Ba2ZrSnO6 in P4/mmm; DFT-PBEsol; volume 14 Å³/atom
La4PdPt3Si4 in P1, no. 1, Cm ordering; DFT-PBEsol; volume 22 Å³/atom
B2 ScAg; SCAN; volume 20 Å³/atom [observed: volume = 19.86 Å³/atom (diffraction)]
TaTiW4 in C2/m, no. 12, +0.8% [010] uniaxial strain; PET-MAD-S 1.6 (machine-learned potential); volume 16 Å³/atom